DFT results

formula; symmetry; case; theory; remark; result; lab value
Cu2 Pt1 Ti1; F-43m, #216; -; GGA-PBEsol; -; "density of states within about 0.2 eV of the Fermi level 0.833 states/eV per atom; mean Fermi velocity 3.360 10⁵ m/s"; -
Cd1 Si1 Te2; P-6m2, #187; cell parameters taken from CdSiSe2; LDA+SOC; doubtful; density of states within about 0.2 eV of the Fermi level 0.137 states/eV per atom; -
bronze-phase titanium(IV) oxide; -; uniaxial [010] strain of +2.4%; GGA-PBEsol; -; hole mass (harmonic mean over directions) 3.407 m_e; unstrained TiO2 (anatase, I41/amd): hole mass 0.8 m_e
24R-carborundum; R3m, #160; at 16 GPa; GGA-PBE; -; mean electron mass 0.46 electron masses; SiC (alpha, wurtzite, P63mc) at ambient pressure: electron mass 0.6 m_e (300 K)
GeSi3; R3m; -1% biaxial strain in the (0001) plane; LDA; -; "energy relative to the unstrained cell 2.804 meV/atom; mean in-plane stress, positive in tension -2.270 GPa"; -
bcc elemental chromium; -; -; r²SCAN; doubtful; "elastic constant C44 108.4 GPa; Poisson's ratio (Hill average) 0.287; longitudinal speed of sound in a polycrystal 7.860 km/s; transverse speed of sound in a polycrystal 4.297 km/s; elastic Debye temperature 637.6 K"; C44 99 GPa (bcc, 298 K), Poisson's ratio 0.21 (bcc), longitudinal speed of sound 6.608 km/s (polycrystal, 293 K), transverse speed of sound 4.005 km/s (polycrystal, 293 K), Debye temperature 630 K (calorimetric, low-temperature limit)
alpha-lithium metaborate; -; under uniaxial strain of -2.25% in the [001] direction, other dimensions fixed; GGA-PBEsol; -; "mean distance to the nearest neighbour 1.493 Å; shortest distance from Li to its first shell of neighbours 1.914 Å; longest distance from Li to its first shell of neighbours 1.968 Å"; -
Cu2AlGaS4; I-4; -3% biaxial strain in the (001) plane, other dimensions held; PBE+D3; -; mean electron mass 0.20 electron masses; -
BiSb3Te6; -; sheet, +0.5% biaxial strain in its plane; PBEsol+D3(BJ); -; mean electron mass 0.09 electron masses; -
Al4 As3 P1; Pmm2, #25; -; SevenNet-l3i5 (machine-learned potential); -; elastic Debye temperature 371.0 K; -
Ge1 O8 Si3; C2, #5; biaxially strained by +1% in the (001) plane; GGA-PBE; -; mean electron mass 0.62 electron masses; -
C1 Ge3 Si4; Amm2, #38; uniaxial [100] strain of +3%; GGA-PBE; -; density of states within about 0.2 eV of the Fermi level 0.129 states/eV per atom; -
C1 Cl4 Pb4; I4/mmm, #139; -; GGA-PBEsol; doubtful; density of states within about 0.2 eV of the Fermi level 0.276 states/eV per atom; -
PbFCl-type BaFBr; -; uniaxial [110] strain of +1.2%; TPSS; -; calculated band gap 4.98 eV; unstrained BaFBr (P4/nmm): band gap 8.3 eV (excitation spectrum threshold)
HfGeO4; I41/a; -; r²SCAN; doubtful; hole mass (harmonic mean over directions) 1.440 m_e; -
hafnium zirconate; P-4m2, #115; biaxially strained by -1.5% in the (001) plane; GGA-PBE; without LO-TO splitting; top optical phonon 672 cm⁻¹; -
Mo1 Se4 W1; -; freestanding sheet; GGA-PBEsol; -; ionization potential 5.26 eV; -
As1 Cu1 Zn1; F-43m, #216; -; GGA-PBEsol; without LO-TO splitting; top optical phonon 166 cm⁻¹; -
PdNi7Ge7Si; Pm; -; GGA-PBEsol; doubtful: it includes the strain energy of another functional's geometry; energy of formation -0.35 eV per atom; -
half-Heusler IrMnSb; F-43m; +1.5% biaxial strain in the (111) plane; GGA-PBE; -; volume 19.8 Å³ per atom; -
Ba3ZrSn2O9; P-3m1; -; GGA-PBEsol; -; mean electron mass 0.32 electron masses; -
Hf1 N2 Sn1; Ima2, #46; -; GGA-PBEsol; -; mean electron mass 0.42 electron masses; -
Cd2SeTe; P3m1; -; PBE0; -; calculated band gap 1.48 eV; -
GeBiSbTe4; I-4m2; -; MACE-MPA-0 (machine-learned potential); -; energy of formation -0.08 eV per atom; -